Computed values

MACE-MPA-0 (machine-learned potential) predicts that B4N2PAs [Cm] (remark: without LO-TO splitting) has a top optical phonon of 830 cm⁻¹.
PET-OMat-S (machine-learned potential) gives MoCo2Ni [P4/mmm] (remark: without LO-TO splitting) a top optical phonon of 239 cm⁻¹.
MACE-MPA-0 (machine-learned potential) predicts that Rb2Sb2TeSe3 [P1] (remark: without LO-TO splitting) has a top optical phonon of 203 cm⁻¹.
MACE-MPA-0 (machine-learned potential) predicts that ordered BaIrAl3.5Ga0.5 [P2/m] (remark: without LO-TO splitting) has a top optical phonon of 429 cm⁻¹.
PBEsol predicts that MgMn2C [R3m] (remark: without LO-TO splitting) has a top optical phonon of 655 cm⁻¹.
PET-MAD-S 1.6 (machine-learned potential) predicts that YScIn2N4 [I-4m2] (remark: without LO-TO splitting) has a top optical phonon of 532 cm⁻¹.
PBEsol gives Sc6C [P-31m] (remark: without LO-TO splitting) a top optical phonon of 443 cm⁻¹.
PET-MAD-S 1.6+D3(BJ) (machine-learned potential) predicts that C5H4N2O3S2 [P-1] (at 0.5 GPa) (remark: doubtful: it relaxed to a cell whose proportions differ from the given one's by over 8%; without LO-TO splitting) has a top optical phonon of 3544 cm⁻¹.
PBEsol predicts that ScPt5As [P4/mmm] (remark: without LO-TO splitting) has a top optical phonon of 273 cm⁻¹.
PET-OMat-S (machine-learned potential) gives MnFeIr2Co2In2 [P-4m2] (remark: without LO-TO splitting) a top optical phonon of 231 cm⁻¹.
MACE-MPA-0 (machine-learned potential) gives Sc4TiNi5 [P4/mmm] (remark: without LO-TO splitting) a top optical phonon of 224 cm⁻¹.
MACE-MPA-0 (machine-learned potential) gives Zr2AuAl [I4/mmm] (remark: without LO-TO splitting) a top optical phonon of 249 cm⁻¹.
PET-OMat-S (machine-learned potential) predicts that Zr4Ni4Si3Ge [Pm] (remark: without LO-TO splitting) has a top optical phonon of 388 cm⁻¹.
MACE-MPA-0 (machine-learned potential) predicts that ZrWN2 [P-6] (remark: without LO-TO splitting) has a top optical phonon of 470 cm⁻¹.
PET-OMAD-S (machine-learned potential) predicts that Ga2Al2BP5 [R3m] (remark: without LO-TO splitting) has a top optical phonon of 710 cm⁻¹.
PET-OMat-S (machine-learned potential) predicts that Fe2Co3PtNi2 [Cmmm] (remark: without LO-TO splitting) has a top optical phonon of 261 cm⁻¹.
PET-OMat-S (machine-learned potential) predicts that CaTaNO2 [I4/mcm] (remark: without LO-TO splitting) has a top optical phonon of 910 cm⁻¹.
PET-OMat-S (machine-learned potential) predicts that HfTaV2O8 [C2/m] (remark: without LO-TO splitting) has a top optical phonon of 749 cm⁻¹.
PET-OMat-S (machine-learned potential) predicts that FeCoPt4Ni4 [P4mm] (remark: without LO-TO splitting) has a top optical phonon of 260 cm⁻¹.
PET-OMat-S (machine-learned potential) gives Zr2Rh4NiPd [Cmmm] (remark: without LO-TO splitting) a top optical phonon of 216 cm⁻¹.
LDA gives CaH2Te2 [P-3m1] (remark: without LO-TO splitting) a top optical phonon of 1963 cm⁻¹.
MACE-MPA-0 (machine-learned potential) predicts that Cr2TaZrC4 [P2/m] (remark: not the ground state; without LO-TO splitting) has a top optical phonon of 646 cm⁻¹.
SevenNet-l3i5 (machine-learned potential) predicts that CrPt3 [I4/mmm] (remark: without LO-TO splitting) has a top optical phonon of 241 cm⁻¹.
EAM (force field) gives Pt8Cu [I4/mmm] (remark: without LO-TO splitting) a top optical phonon of 184 cm⁻¹.
PBEsol predicts that Zr6Zn7 [R-3m] (remark: without LO-TO splitting) has a top optical phonon of 246 cm⁻¹.
PET-OMAD-S (machine-learned potential) predicts that MgTiCu4 [F-43m] (remark: without LO-TO splitting) has a top optical phonon of 345 cm⁻¹.
r²SCAN+D3(BJ) predicts that C4H4GaI3N2 [P-1] (at 6 GPa) (remark: without LO-TO splitting) has a top optical phonon of 3229 cm⁻¹.
LDA predicts that Na2LiRhH6 [P-3m1] (remark: without LO-TO splitting) has a top optical phonon of 1910 cm⁻¹.
SevenNet-0 (machine-learned potential) predicts that In2ZnSnSe4 [I-42m] (remark: without LO-TO splitting) has a top optical phonon of 220 cm⁻¹.
r2SCAN gives ordered NaZnSb0.5As0.5 [P-4m2] (remark: without LO-TO splitting) a top optical phonon of 246 cm⁻¹.
PET-MAD-S 1.6 (machine-learned potential) predicts that ZrPo [P6_3/mmc] (+1% [1-100] uniaxial strain) (remark: without LO-TO splitting) has a top optical phonon of 165 cm⁻¹.
Experimentally, unstrained Li2CN2 (I4/mmm) has a highest zone-centre phonon of 2035 cm⁻¹ (powder, diffuse-reflectance FTIR). PBEsol predicts that lithium carbodiimide [I4/mmm] (+1% biaxial strain parallel to (001), zero out-of-plane strain) (remark: without LO-TO splitting) has a top optical phonon of 2062 cm⁻¹.